- S4 V1 W1 in P6̄m2, -3% equibiaxial strain in (0001): SCAN calculated band gap 0.00 eV
- Ru6 Ta5 Ti1 in P2/m, at 6 GPa: PBEsol calculated band gap 0.00 eV
- orthorhombic lanthanum dititanate in Cmc2₁, applied [001]–[100] shear of +3%: LDA calculated band gap 2.82 eV [experiment: unstrained La2Ti2O7 (monoclinic perovskite, P21): band gap = 3.8 eV]
- thortveitite (scandium disilicate), +2% equibiaxial strain in (001): PBE calculated band gap 4.21 eV
- CdHgI4 in P-4m2, -0.75% biaxial strain in the (001) plane: HSE06@PBE calculated band gap 2.39 eV
- WMoS4 in P-6m2, +1.5% biaxial strain in the (0001) plane: PBE0@PBE calculated band gap 1.91 eV [experiment: unstrained WMoS4 (alloy, P63/mmc): band gap = 1.4 eV (photoluminescence at ambient conditions)]
- N3 Nb2 Ti1 in P4/mmm: WC calculated band gap 0.00 eV
- Ca2 Cl2 N2 Si1 in C2/m, at 2 GPa: PBE calculated band gap 2.85 eV
- RhO2 in I41/amd: LDA calculated band gap 0.00 eV
- Re1 S1 Te1 in R3m: revPBE calculated band gap 0.00 eV
- InAlB2N4 in Pm, +1% biaxial strain in the (010) plane: r²SCAN calculated band gap 1.06 eV
- Sr2AsH in P4/mmm: r²SCAN calculated band gap 0.00 eV
- ordered In₀.₂₅Ga₀.₇₅S in P3m1: SCAN calculated band gap 1.70 eV
- S1 Te1 W1 in P6̄m2: PBE+D3(BJ) (remark: doubtful: the gap is so narrow that the bands may be crossed or inverted) calculated band gap 0.02 eV
- gamma-copper(I) bromide in F4̄3m, -1% uniaxial deformation along [111]: PBEsol calculated band gap 0.42 eV [experiment: unstrained CuBr (cubic, F-43m): band gap = 2.94 eV (293 K)]
- C1 Ge1 Pb1 Si1 in P3m1: rev-vdW-DF2 calculated band gap 0.00 eV
- ordered Sn₀.₁₂₅Ge₀.₈₇₅ in Amm2: LDA calculated band gap 0.00 eV [experiment: Sn0.125Ge0.875 (alloy, Fd-3m): band gap = 0.46 eV (film, 295 K, photoluminescence peak)]
- rock-salt potassium bromide: GW (G0W0@PBE) calculated band gap 7.18 eV [experiment: band gap = 7.4 eV]
- ordered In₀.₅Al₀.₅N in P3m1, uniaxial strain ∥ [11̄00]: +2.25%, transverse dimensions constant: GW (G0W0@PBE) calculated band gap 1.70 eV [experiment: In0.5Al0.5N (alloy, wurtzite, P63mc): optical gap = 2.56 eV (film, sputtered on sapphire, degenerate n-type 10^20-10^21 cm-3, Burstein-Moss shifted)]
- ordered Sn₀.₂₅Si₀.₇₅ in R3: PBE calculated band gap 0.41 eV
- Ba1 Mn1 O6 Sr1 W1 in F4̄3m, at 8 GPa: r²SCAN calculated band gap 0.00 eV
- Ag1 Co1 Mo3 Nb3 in R3: PBEsol calculated band gap 0.00 eV
- YScAlN3 in C2/m: PBEsol calculated band gap 0.29 eV
- Cd1 Sb2 Sn1 in I4̄2d, +1.5% equibiaxial strain in (001): r²SCAN calculated band gap 0.00 eV
- As3 Ga1 In3 Sb1 in Pm, -1.5% equibiaxial strain in (001): PBE calculated band gap 0.00 eV
- Pb3P2As4I4 in P3m1: rev-vdW-DF2 calculated band gap 0.00 eV
- Ga1 Mg1 N4 Sc1 Sn1 in Pm: PBE0 calculated band gap 3.18 eV
- Cs1 I6 Rb1 Te1 in F4̄3m, +4.5% uniaxial deformation along [001]: HSE06 calculated band gap 1.74 eV
- Co1 Ni1 Si2 in P4/mmm: optB88-vdW calculated band gap 0.00 eV
- Hg1 Mg1 S4 Zn2 in P3m1, +2.4% equibiaxial strain in (0001): PBE calculated band gap 0.94 eV
- Co6 Mo1 Nb1 in P6̄m2: r²SCAN (remark: doubtful) calculated band gap 0.00 eV
- Ga5AlP6 in Cm, -1% uniaxial strain along [010]: HSE06@PBE calculated band gap 2.25 eV